DFT results

r2SCAN run on SnTi₄C₂Se (space group #187), P = 20 GPa finished: average volume per atom = 12.8 Å³/atom
HISS run on InZr₂Te₄ (space group #10) finished: average volume per atom = 34.0 Å³/atom
HSE06 run on GaCdAg₆ (space group #123) finished: average volume per atom = 17.8 Å³/atom
MACE-MPA-0 (machine-learned potential) run on BiBa₂KO₅ (space group #71) finished: average volume per atom = 19.9 Å³/atom
rVV10 run on Ti3HfCN3 (space group P4/mmm) finished: average volume per atom = 10.6 Å³/atom
rev-vdW-DF2 run on SbAsTe3 (space group C2/m) finished: average volume per atom = 30.9 Å³/atom
PBEsol run on iron disilicide (FeSi₂) (space group #64) finished: average volume per atom = 12.2 Å³/atom [expt.: volume 12.54 Å³/atom (diffraction)]
r2SCAN run on ordered Ta₀.₅Nb₀.₅N (space group #6), Pm ordering, 33% unlike pairs finished: average volume per atom = 11.4 Å³/atom
WC run on InZr₄SiC₂ (space group #187) finished: average volume per atom = 16.8 Å³/atom
HSE06 run on PdFeBaP₂ (space group #22) finished: average volume per atom = 20.4 Å³/atom
PBEsol run on NiMn₄C₂As (space group #187), +1.6% equibiaxial strain in (112̄0) finished: average volume per atom = 10.6 Å³/atom
PBEsol run on ZnV2O4 (space group R3m), no spin finished: average volume per atom = 10.0 Å³/atom [expt.: ZnV2O4 (Fd-3m): volume 10.62 Å³/atom (diffraction)]
r2SCAN+D3(BJ)-ATM run on carbon tetrafluoride phase II, P = 4 GPa finished: average volume per atom = 10.1 Å³/atom [expt.: CF4 (C2/c) at ambient pressure: volume 13.28 Å³/atom (diffraction)]
MACE-MPA-0 (machine-learned potential) run on Ni₄CoFe₃ (space group #12) finished: average volume per atom = 11.3 Å³/atom
rMS-RPBEl run on AlHf₄C₂Te (space group #187) finished: average volume per atom = 17.0 Å³/atom
optPBE-vdW run on BaLa2O2 (space group I4/mmm), +2% biaxial strain in the (110) plane finished: average volume per atom = 35.4 Å³/atom